DFT-PBE gives ordered Sn<sub>0.5</sub>Si<sub>0.5</sub>O<sub>2</sub> (No. 20) a volume of 17.4 Å³/atom. DFT-PBEsol gives bcc elemental chromium a volume of 11.2 Å³/atom. Experiment gives it a volume of 11.99 Å³/atom (diffraction). MACE-MPA-0+D3(BJ) (machine-learned potential) gives Al<sub>3</sub>P<sub>2</sub>As (No. 119) a formation energy of -0.53 eV/atom. DFT-PBEsol predicts that ordered Zr<sub>0.75</sub>Ti<sub>0.25</sub>N (No. 221) has a volume of 11.3 Å³/atom. DFT (LDA) gives cubic BaZrO3 (Pm-3m) a Poisson's ratio (Hill average) of 0.252, a longitudinal speed of sound in a polycrystal of 7.013 km/s, a transverse speed of sound in a polycrystal of 4.041 km/s and an elastic Debye temperature of 549.0 K. In experiments on it, the Poisson's ratio is 0.237 (polycrystal, 96% dense, 298 K) and the Debye temperature is 544 K (from elastic constants, ultrasonic pulse echo). DFT-PBE gives WV3O8 (Cmmm) a density of states within about 0.4 eV of the Fermi level of 0.467 states/eV per atom, a spin polarisation near the Fermi level of 76.10 % and a largest spin moment on one atom of 1.247 μB. optB88-vdW gives Re<sub>2</sub>Nb<sub>2</sub>Se<sub>7</sub>Te (No. 6) (+1.5% biaxial strain in the (001) plane) a density of states within about 0.4 eV of the Fermi level of 0.565 states/eV per atom. vdW-DF-cx gives ZnMgBr2I2 (Pmm2) an electron effective mass of 0.31 m_e. DFT-PBEsol gives WTi<sub>2</sub>Ge<sub>6</sub> (No. 21) a formation energy of -0.37 eV/atom. Stillinger-Weber (force field) gives CdZn5S5Se (P3m1) (-1% biaxial strain in the (11-20) plane) a volume of 20.9 Å³/atom. rSCAN predicts that titanium(III) nitride (on the lattice of HfN) has a density of states within about 0.2 eV of the Fermi level of 0.519 states/eV per atom and a mean Fermi velocity of 6.108 10⁵ m/s. MS2 gives Ni<sub>2</sub>FeO<sub>4</sub> (No. 227) (remark: doubtful) a density of states within about 0.4 eV of the Fermi level of 0.733 states/eV per atom. PBE+D3(BJ) gives Sc<sub>2</sub>Se<sub>2</sub>Te (No. 160) (-0.5% biaxial strain in the (0001) plane) an energy relative to the unstrained cell of 0.475 meV/atom and a mean in-plane stress, positive in tension of -0.554 GPa. DFT-PBE predicts that ordered Na<sub>0.25</sub>Rb<sub>0.75</sub>H (No. 47) has a volume of 24.1 Å³/atom. MACE-MPA-0 (machine-learned potential) predicts that MgCuHgO<sub>3</sub> (No. 25) (at 12 GPa) has a volume of 10.8 Å³/atom. GW (G0W0@PBE) gives NaLiTa2O4 (P-3m1) (+1.6% biaxial strain in the (0001) plane) a calculated smallest direct gap of 1.962 eV. WC predicts that Zr2CN (P4/mmm) (+1.2% shear strain between [110] and [001]) has a density of states within about 0.4 eV of the Fermi level of 0.266 states/eV per atom. PET-OMat-S (machine-learned potential) gives Ni<sub>5</sub>PdFeMn (No. 123) an elastic constant C44 of 122.8 GPa, a Poisson's ratio (Hill average) of 0.240, a longitudinal speed of sound in a polycrystal of 5.238 km/s, a transverse speed of sound in a polycrystal of 3.065 km/s and an elastic Debye temperature of 445.0 K. MACE-MPA-0 (machine-learned potential) gives Cu<sub>2</sub>Ni<sub>3</sub>Co<sub>2</sub> (No. 160) (-3% biaxial strain in the (0001) plane) an energy relative to the unstrained cell of 29.40 meV/atom and a mean in-plane stress, positive in tension of -15.21 GPa. RPBE predicts that AlGaAg (No. 166) (remark: doubtful: it includes the strain energy of another functional's geometry) has a formation energy of 0.12 eV/atom. DFT-PBE gives TiHfSr<sub>2</sub>O<sub>6</sub> (No. 123) a formation energy of -3.26 eV/atom. MACE-MPA-0 (machine-learned potential) predicts that Nb<sub>2</sub>YLaO<sub>8</sub> (No. 5) has a shear modulus (Hill average) of 47.65 GPa and a Young's modulus (Hill average) of 126.3 GPa. WC gives ordered Hf<sub>0.5</sub>Zr<sub>0.5</sub>Se<sub>2</sub> (No. 115) a calculated band gap of 0.26 eV. DFT-PBEsol gives YGa<sub>3</sub>N<sub>4</sub> (No. 215) a shear modulus (Hill average) of 55.88 GPa, a Young's modulus (Hill average) of 150.0 GPa, an elastic constant C11 of 209.3 GPa, an elastic constant C12 of 132.7 GPa and an elastic constant C44 of 71.95 GPa.